First-principles data

DFT (PBEsol) predicts that beta-Sn (space group I41/amd) (+2.4% biaxial strain in the (001) plane) has a density of states N(E) averaged over approximately EF ± 0.2 eV of 0.487 states/eV per atom, a mean magnitude of the group velocity on the Fermi surface of 12.91 10⁵ m/s, an unscreened plasma energy averaged over polarisation directions of 9.209 eV, an intraband plasma frequency ωp (E ∥ ab) of 9.497 eV, a c-axis unscreened plasma energy of 8.604 eV and an orientation-averaged ρλ product of 8.034 10⁻¹⁶ Ω m².

PBEsol on HSE06 bands with spin–orbit coupling gives β-H2CdO2 a spherically averaged electron mobility μn (300 K) of 103.2 cm²/Vs, an ab-plane electron mobility μe at T = 300 K of 115.3 cm²/Vs, an electron mobility μe in the c direction at 300 K of 78.95 cm²/Vs, an average electron mobility in the strained plane at 300 K of 115.3 cm²/Vs and an out-of-plane component of the electron mobility μn under in-plane strain (300 K) of 78.95 cm²/Vs.

PET-OMAD-S (machine-learned potential) predicts that HfTiCN (space group P3m1, #156) has a bulk modulus of 221 GPa.

DFT (PBEsol) gives InAlP2 (space group P-4m2, #115) a D_calc of 3.719 g/cm^3, an average distance from each atom to its closest neighbor of 2.420 angstrom, a unit-cell parameter a of 4.007 angstrom, a unit cell dimension c of 5.666 angstrom and an average nearest-neighbor distance at the 4-coordinate In site of 2.527 angstrom.

Experiment gives AuIn2 (Fm-3m) a Debye temperature of 187 K (CaF2 type, calorimetric, extrapolated to 0 K). DFT (PBE) predicts that fluorite-type AuIn2 has an elastic constant C44 of 18.74 GPa, a polycrystalline Poisson's ratio ν (Hill average) of 0.349, a longitudinal sound velocity vl (polycrystalline) of 2.834 km s⁻¹, a S-wave velocity of the polycrystalline material of 1.363 km s⁻¹ and a Debye temperature ΘD from the average sound velocity of 156.1 K.

Measurements on unstrained YB2 (P6/mmm) find a volume of 11.98 Å³/atom (diffraction). WC predicts that AlB2-type YB2 (space group P6/mmm) (+1.5% biaxial strain in the (10-10) plane) has a mean atomic volume of 12.2 Å³ per atom.

As measured, SnO2 (P42/mnm) has a density of 7 g/cm³ (288 to 298 K). DFT (PBEsol) gives fluorite-type SnO2 (space group Fm-3m) a D_calc of 7.592 g/cm^3, an average distance from each atom to its closest neighbor of 2.204 angstrom, a unit-cell parameter a of 5.090 angstrom and a minimum distance from Sn to any other atom of 2.204 angstrom.

HSEsol gives MgHgS2 (space group P-4m2, #115) a theoretical smallest direct gap of 2.053 eV.